{"compound": "Au6SbAsO8", "space_group": "P23", "method": "r2SCAN meta-GGA", "average volume per atom [Å³/atom]": 14.7}
{"compound": "Zr2PtAg", "space_group": "P4/mmm", "method": "EAM (force field)", "remark": "doubtful: it relaxed to a cell whose proportions differ from the given one's by over 8%", "bulk elastic modulus [GPa]": 129}
{"compound": "pyrophanite (MnTiO3)", "space_group": "R-3", "system": "-4.5% biaxial strain in the (0001) plane", "method": "rSCAN", "computed lowest direct band-gap energy E_dir [eV]": 1.632}
{"compound": "MgCd3Zn4O8", "space_group": "Pm", "system": "+0.75% uniaxial strain along [001]", "method": "DFT (PBE)", "computed lowest direct band-gap energy E_dir [eV]": 0.377}
{"compound": "LiIn", "space_group": "Pm-3m", "method": "DFT-LDA", "isotropic shear modulus μ (Hill approximation) [GPa]": 25.15, "Hill Young's modulus EH [GPa]": 62.68, "elastic stiffness coefficient c11 [GPa]": 55.15, "elastic stiffness coefficient c12 [GPa]": 34.21, "elastic stiffness coefficient c44 [GPa]": 44.58, "Poisson's ratio from the Hill-averaged bulk and shear moduli": 0.246}
{"compound": "antifluorite Na2S", "system": "+1.6% biaxial strain in the (001) plane, other dimensions held", "method": "HSE06@PBE", "computed lowest direct band-gap energy E_dir [eV]": 3.255}
{"compound": "YLuO3", "space_group": "P63/mmc", "system": "-3.6% uniaxial strain along [0001], other dimensions held", "method": "DFT (PBE)", "computed energy gap [eV]": 3.13}
{"compound": "Sr2TiSnO6", "space_group": "Pmm2", "system": "on the lattice of Ba2TiSnO6", "method": "DFT (PBE)", "average distance from each atom to its closest neighbor [Å]": 2.120, "average distance from the Sr site to its 12 nearest neighbors [Å]": 2.921}
{"compound": "HfVSi4", "space_group": "Amm2", "method": "r2SCAN meta-GGA", "remark": "doubtful: it includes the strain energy of another functional's geometry", "formation enthalpy [eV per atom]": -0.38}
{"compound": "CuAu-ordered In0.5Ga0.5Sb", "space_group": "P-4m2", "method": "DFT-LDA", "elastic stiffness coefficient c44 [GPa]": 32.95, "Poisson's ratio from the Hill-averaged bulk and shear moduli": 0.281, "hardness (Vickers, empirical estimate) [GPa]": 3.877, "aggregate compressional wave velocity VP [km s⁻¹]": 3.834, "isotropic aggregate VS [km s⁻¹]": 2.116, "θD from the mean sound velocity [K]": 223.5}
{"compound": "AgCrS2", "space_group": "R3m", "method": "DFT (PBE)", "remark": "without LO-TO splitting", "ω_max(Γ) [1/cm]": 371}
{"compound": "PbSrZr2O6", "space_group": "Fm-3m", "method": "DFT (PBEsol)", "average volume per atom [Å³/atom]": 14.2}
{"compound": "HfC", "space_group": "Fm-3m", "system": "on the lattice of TaC", "observed": "unstrained HfC (Fm-3m): bulk modulus 242 GPa (room-temperature experiment of Brown et al. 1966)", "method": "AM05", "bulk elastic modulus [GPa]": 393}
{"compound": "Li2AgF3", "space_group": "P-3m1", "method": "DFT (PBE)", "remark": "doubtful: it includes the strain energy of another functional's geometry", "formation enthalpy [eV per atom]": -2.27}
{"compound": "BaZnSe2", "space_group": "P3m1", "method": "HSE06@PBE", "computed lowest direct band-gap energy E_dir [eV]": 1.741}
{"compound": "Mg2GeZnS4", "space_group": "P4mm", "system": "+3% shear strain between [100] and [001]", "method": "r2SCAN meta-GGA", "distance from germanium to the furthest atom in its first coordination sphere [Å]": 2.785}